Q: What does DFT (r2SCAN) give for A15 Nb3Si (Pm-3n)?
A: The energy of formation is -0.4 eV per atom.

Task: estimate the r2SCAN+rVV10 result for RaPoO3 (P2_1/c).
Answer: energy of formation -2.0 eV per atom

Q: What does r2SCAN, of the electrons alone, at long wavelengths give for CaCs4F6 (R-3m)?
A: The refractive index is 1.469 and the birefringence is 0.016.

Task: estimate the r2SCAN+rVV10 result for NbNaO2F2 (P2_1/c).
Answer: net moment 0.0 μB per atom

Task: estimate the DFT (r2SCAN) result for TiAu4 (I4/m).
Answer: largest atomic moment 0.60 μB, magnetisation 0.00 T, size of the spin polarisation at Fermi level 0.0 % and lead of parallel spins over the best other order -17 meV per magnetic atom

Q: What does DFT (r2SCAN) give for Li2Na3IO6 (C2/m)?
A: The volume is 12 Å³ per atom.

Q: What does optB86b-vdW give for SnO (tin monoxide) (Pca2_1)?
A: The volume is 19 Å³ per atom.
Experiment gives SnO (P4/nmm) a volume of 18.13 Å³/atom (296 K, diffraction).

Task: estimate the r2SCAN+U result for Ni2CrO3 (Immm).
Answer: net moment 0.0 μB per atom

Q: What does r2SCAN+rVV10 give for RbPS2Cl2 (C2/c)?
A: The density is 2.46 g/cm³, the energy above competing phases is 58 meV/atom and the cohesive energy is 3.19 eV/atom.

Q: What does DFT (r2SCAN) give for AlRbSi (P4/nmm)?
A: The density is 2.87 g/cm³, the energy above competing phases is -30 meV/atom, the cohesive energy is 3.12 eV/atom and the states at Fermi level is 0.16 per eV per atom.

Q: What does r2SCAN+rVV10 give for AlCaLiN2 (P2_1/c)?
A: The density is 3.00 g/cm³ and the cohesive energy is 4.71 eV/atom.

Task: estimate the r2SCAN+rVV10 result for Ge4Te3Se (R3m).
Answer: energy of formation -0.1 eV per atom

Task: estimate the linear response in PBEsol result for Au2Ba2GeSi (P-6m2).
Answer: electron-phonon coupling λ 0.92

Task: estimate the DFT (r2SCAN) result for AlTiO3 (R32) (no spin).
Answer: energy of formation -3.2 eV per atom

Task: estimate the hybrid DFT (HSE06) result for TiBa2S4 (Pnma).
Answer: calculated band gap 3.0 eV

Task: estimate the hybrid DFT (HSE06) result for PbCN2 (lead cyanamide) (P2_1/m).
Answer: calculated least direct gap 2.68 eV

Task: estimate the DFT (r2SCAN) result for NaGaOSe (P-62m).
Answer: volume 24 Å³ per atom

Task: estimate the r2SCAN+rVV10 result for Sr2BaSb2 (P-3m1).
Answer: volume 42 Å³ per atom

Task: estimate the r2SCAN+rVV10 result for VOBrCl (C2).
Answer: density-of-states mass of the electrons 7.30 mₑ, electron mass in the lightest direction 0.73 mₑ, electrons' distance to the next band at their edge 0.02 eV, density-of-states mass of the holes 19.19 mₑ, hole mass in the lightest direction 9.17 mₑ and holes' distance to the next band at their edge 0.16 eV

Q: What does DFT (r2SCAN) give for Ti3Cr2CN4 (Immm)?
A: The volume is 9 Å³ per atom.

Q: What does r2SCAN+rVV10 give for LiMgN (lithium magnesium nitride) (R-3m)?
A: The density is 2.43 g/cm³, the energy above competing phases is 34 meV/atom and the cohesive energy is 3.52 eV/atom.
When LiMgN (antifluorite type) is measured, the density is 2.41 g/cm³.

Q: What does r2SCAN+rVV10 give for SrLi2K2P2 (R-3m)?
A: The net moment is 0.0 μB per atom.

Q: What does full matrix elements in PBEsol, on HSE06's bands give for CuAu-ordered CuGaS2 (P-4m2) (carriers: electrons)?
A: The electron mobility from full matrix elements is 880 cm²/(V s).

Task: estimate the r2SCAN+rVV10 result for Cs2SiTe4 (C2/m).
Answer: net moment 0.0 μB per atom

Q: What does r2SCAN+rVV10 give for altaite (lead telluride)?
A: The energy of formation is -0.5 eV per atom.
In the lab, it shows a formation enthalpy of -70.3 kJ/mol.

Task: estimate the r2SCAN, of the electrons alone, at long wavelengths result for ThAg2Tl2Te4 (C2/m).
Answer: birefringence 0.169 and refractive index 3.295

Q: What does r2SCAN+rVV10 give for Zn4SbTe2Br (I-4)?
A: The density is 5.31 g/cm³, the energy above competing phases is 46 meV/atom and the cohesive energy is 2.43 eV/atom.

Task: estimate the DD-r2SCANH with spin-orbit coupling result for Cu2CsBr3 (Cmcm).
Answer: excess of the least direct gap over the band gap by DD-r2SCANH 0.00 eV

Task: estimate the hybrid DFT (HSE06) result for TiGe2O6 (P4_2/mnm).
Answer: calculated band gap 3.3 eV

Q: What does r2SCAN+rVV10 give for Pt16Pr4B3 (Pmm2)?
A: The spin polarisation of the current, negative for the minority spin is 0.0 %, the root-mean-square Fermi velocity is 3.85 10⁵ m/s, the lowest plasma frequency of any direction is 2.94 eV, the resistivity times mean free path is 21.3 10⁻¹⁶ Ω m², the resistivity times mean free path, along the best axis is 17.6 10⁻¹⁶ Ω m² and the resistivity times mean free path, along the worst axis is 24.0 10⁻¹⁶ Ω m².

Task: estimate the DFT (r2SCAN) result for AlTi3H (Pm-3m).
Answer: density 4.24 g/cm³, energy above competing phases -17 meV/atom, cohesive energy 4.40 eV/atom and states at Fermi level 0.80 per eV per atom

Task: estimate the r2SCAN, averaged at 300 K result for RhAgS2 (R-3m).
Answer: mean hole mass 1.31 mₑ